Calculated properties

r²SCAN+D3(BJ) run on Al4TeSeS2 in P3m1 finished: ρ = 3.178 g/cm³, mean nearest-neighbour (NN) spacing = 2.435 angstrom, unit cell dimension a = 3.738 angstrom, c = 16.35 angstrom, mean bond length between the Al site and its 4 nearest neighbours = 2.470 angstrom
vdW-DF run on Mo4SSe7 in Cm, at 4 GPa finished: mean atomic volume = 20.8 Å³/atom
PET-OMat-S (machine-learned potential) run on Al5InSb4As2 in Cm (remark: without LO-TO splitting) finished: maximum zone-center phonon frequency (no LO-TO splitting) = 345 cm⁻¹
DFT (PBEsol) run on K2TaNbO6 in P4/mmm, +4.5% shear strain between [110] and [001] finished: mean nearest-neighbour (NN) spacing = 2.148 angstrom, shortest bond length from Nb to its first coordination sphere = 1.992 angstrom, maximum first-shell Nb–neighbour separation r_max = 1.993 angstrom
DFT (PBEsol) run on Zn3InGaO6 in R3m finished: mean atomic volume = 11.7 Å³/atom
PET-MAD-S 1.6 (machine-learned potential) run on CdZnO2 in P3m1, -1.5% biaxial strain in the (0001) plane finished: energy relative to the unstrained structure = 2.893 meV atom⁻¹, average in-plane stress (tensile positive) = -2.281 GPa
GW (G₀W₀@PBE) run on AlN in P63/mmc finished: computed smallest direct gap = 3.963 eV [measured: AlN (F-43m): smallest direct gap = 5.93 eV (film, spectroscopic ellipsometry)]
PET-OMat-S (machine-learned potential) run on Al8N5P3 in P3m1 finished: elastic modulus C44 = 37.82 GPa, Hill-averaged Poisson ratio = 0.313, HV (empirical estimate) = 7.942 GPa, polycrystalline P-wave velocity = 8.235 km s⁻¹, shear sound speed (polycrystalline) = 4.299 km s⁻¹, elastic Debye temperature θD = 596.8 K